When FeTe2 (Pnnm) is measured, the band gap is 0.35 eV (electrical transport). marcasite iron ditelluride [Pnnm] (single point on the r2SCAN geometry) was studied in G0W0 and the Wannier-Mott model, for the lowest exciton, which may be dark or indirect (remark: estimated for the indirect exciton, with the direct one at 1.10 eV, and with the binding by the Wannier–Mott model), where its calculated optical gap equals 0.62 eV.
Within G0W0 and the Wannier-Mott model, for the lowest exciton, which may be dark or indirect, half-Heusler YNiSb (single point on the r2SCAN geometry) (remark: estimated for the indirect exciton, with the direct one at 1.41 eV, and with the binding by the Wannier–Mott model) is found to have a calculated optical gap of 0.56 eV.
Ag₂MoI₄O₁₄ [C2/c] (single point on the r2SCAN geometry) was studied in G0W0 and the Bethe-Salpeter equation, for the lowest exciton, which may be dark or indirect (remark: estimated for the indirect exciton, with the direct one at 3.58 eV), where its calculated optical gap equals 3.43 eV.
Ba3ThSe7 [Imm2] (on the r2SCAN+rVV10 structure) was studied in G0W0 and the Wannier-Mott model, for the lowest exciton, which may be dark or indirect (remark: with the binding by the Wannier–Mott model), where its calculated optical gap equals 2.14 eV.
In the lab, PbVO2(SeO3)F (orthorhombic) shows a band gap of 2.69 eV. Within G0W0 and the Bethe-Salpeter equation, for the lowest exciton, which may be dark or indirect, PbVO₂(SeO₃)F [Pbca] (single point on the r2SCAN geometry) is found to have a calculated optical gap of 3.06 eV.
Experiment gives Ga4SnS7 (Pc) a band gap of 3.1 eV. Ga₄SnS₇ [Pc] (single point on the r2SCAN geometry) was studied in G0W0 and the Wannier-Mott model, for the lowest exciton, which may be dark or indirect (remark: estimated for the indirect exciton, with the direct one at 3.80 eV, and with the binding by the Wannier–Mott model), where its calculated optical gap equals 3.60 eV.
Measurements on RuSb2 (Pnnm) find a band gap of 0.29 eV (marcasite, single crystal, electrical resistivity). marcasite-type RuSb2 [Pnnm] (on the r2SCAN structure) was studied in G0W0 and the Wannier-Mott model, for the lowest exciton, which may be dark or indirect (remark: estimated for the indirect exciton, with the direct one at 0.82 eV, and with the binding by the Wannier–Mott model), where its calculated optical gap equals 0.37 eV.